Simulation summary

Calculations on spinel cadmium aluminate [Fd-3m] with r2SCAN meta-GGA yield a formation energy per atom of -2.69 eV/atom. Experiment gives CdAl2O4 (Fd-3m) a formation enthalpy of -1917 kJ/mol, or -2.838 eV/atom (298 K, Kubaschewski's thermochemical tables).